First-principles data

Ni5Au7AgSn3 (Amm2) / PBE / computed band gap 0.0 eV
YCuOS (Pmm2), +0.8% (001) biaxial strain / revPBE (remark: doubtful: so small a gap may close between the k-points) / computed band gap 0.0 eV
MoSSe (P3m1) / HSE06@PBE / computed band gap 0.9 eV [experiment: MoSSe (P3m1): band gap = 1.96 eV (film, 1 layer, 13 K, scanning tunnelling spectroscopy)]
GaAlNP (P3m1), ε_[0001] = +1%, uniaxial / PBEsol / computed band gap 0.0 eV
SnSSe, two-dimensional (2D) nanosheet / HSE06 / computed band gap 0.8 eV
LiCuIn2Se4 (I-4), -2.4% (001) biaxial strain / HSE06 / computed band gap 1.3 eV [experiment: unstrained LiCuIn2Se4 (alloy, I-42d): band gap = 1.5 eV]
Ba2ZrSnO6 (P4/mmm), with the lattice vectors of Ba2TiSnO6 / PBEsol / computed band gap 3.1 eV [experiment: unstrained BaZr0.5Sn0.5O3 (alloy, Pm-3m): band gap = 4.2 eV (UV-vis diffuse reflectance at room temperature)]
MoSeTe (P-3m1), +2% (0001) biaxial strain / r2SCAN+rVV10 / computed band gap 0.4 eV
cubic perovskite RbZnF3 (Pm-3m), +0.75% shear strain between [110] and [001] / revPBE / computed band gap 4.0 eV
PtCd2Zn (P4/mmm) / optB88-vdW / computed band gap 0.0 eV
hexagonal LiO, (0001) plane strained biaxially by +1.5%, remaining dimensions unchanged / GW (G₀W₀@PBE) / computed band gap 5.3 eV [experiment: unstrained LiO (P63/mmc): optical gap = 3.0 eV (powder, 295 K, UV/Vis diffuse reflectance)]
V2STe2 (P-6m2), NM calculation / PBEsol / computed band gap 0.0 eV
HfB12 (Fm-3m) / PBEsol / computed band gap 0.0 eV
AgBiF4 (R-3m) / HSE06@PBE / computed band gap 4.2 eV
Li8VO6 (R-3), +1% (0001) biaxial strain / PBE / computed band gap 0.0 eV
ordered Cd0.5Zn0.5Ga2O4 (C2/m), +0.5% (001) biaxial strain / HSE06@PBE / computed band gap 2.3 eV
Cu3GaN (Pm-3m) / LDA / computed band gap 0.0 eV
GeSiN2O (Cc) / PBE0@PBE / computed band gap 6.0 eV
ordered AlP0.5Sb0.5 (R3m) / PBE / computed band gap 0.4 eV
As2Te3, two-dimensional (2D) nanosheet, +1.5% uniaxial strain along the shortest lattice vector, other dimensions fixed / HSE06 / computed band gap 1.0 eV
MnVO4 (P21/c), +2.4% biaxial strain in the (010) plane / LDA / computed band gap 0.0 eV
ordered NbS1.5Se0.5 (P-6m2), P3m1 ordering, 15% unlike pairs / LDA / computed band gap 0.0 eV
Ga3P2As (F222) / PBE / computed band gap 1.0 eV
anti-CdI2-type Ti2O, (0001) plane strained biaxially by +1.5%, remaining dimensions unchanged / PBEsol / computed band gap 0.0 eV